Simulation summary

[DFT-PBE] wurtzite InP: volume per atom = 26 Å3/atom [expt.: InP (F-43m): volume = 25.27 Å³/atom (diffraction)]
[SevenNet-0 (machine-learned potential)] cubic BN, under uniaxial strain of -3% in the [110] direction: volume per atom = 6 Å3/atom [expt.: unstrained BN (F-43m): volume = 5.91 Å³/atom (diffraction)]
[DFT-PBEsol] B3 N4 Sb1 in P-43m, no. 215: volume per atom = 8 Å3/atom
[optB88-vdW] AgSn3 in P-6m2: volume per atom = 26 Å3/atom